NaBiSe2 [R-3m, No. 166] was studied in DD-r²SCANH with spin-orbit coupling, where its calculated band gap equals 1.27 eV. K2HfBr6 [Fm-3m, No. 225] was studied in r²SCAN+rVV10, where its mass density equals 4.25 g/cc, its decomposition energy (negative if stable) equals 17 meV per atom and its cohesive energy equals 3.75 eV/atom. SrCu2Sn2 [I4/mmm, No. 139] was studied in r²SCAN, where its formation energy per atom equals -0.35 eV/atom. BeIn2S4 [I-42m] was studied in r²SCAN, where its mass density equals 3.81 g/cc, its decomposition energy (negative if stable) equals 19 meV per atom and its cohesive energy equals 3.79 eV/atom. Within a fit to the RPA's screening (on r²SCAN's bands), BeGa2Se4 [I-42m, No. 121] is found to have an inverse screening radius of 1.22 Å⁻¹. Sr2BiCl [R-3m] was studied in r²SCAN+rVV10, where its volume per atom equals 34.6 Å^3/atom. Within PET-OMAD, quasi-harmonic to first order (on a structure that the potential relaxed and DFT didn't), Sr2PI [R-3m, No. 166] is found to have a direction-averaged linear CTE at 300 K (MLIP) of 22.3 ×10⁻⁶ K⁻¹, a Grüneisen γ (300 K, ML potential) of 1.58, a MLIP-predicted coefficient of thermal expansion αa at 300 K of 11.0 ×10⁻⁶ K⁻¹, a linear thermal expansion coefficient along the b axis at 300 K from a machine-learned potential of 11.0 ×10⁻⁶ K⁻¹ and an axial thermal expansivity (1/c)(dc/dT) at 300 K from an ML potential of 44.9 ×10⁻⁶ K⁻¹. Experiment gives Cs2ZrBr6 (Fm-3m) an optical gap of 3.76 eV (nanostructure, UV-visible absorption onset). Within HSE, vacancy-ordered double perovskite Cs2ZrBr6 [Fm-3m] is found to have a calculated band gap of 3.86 eV.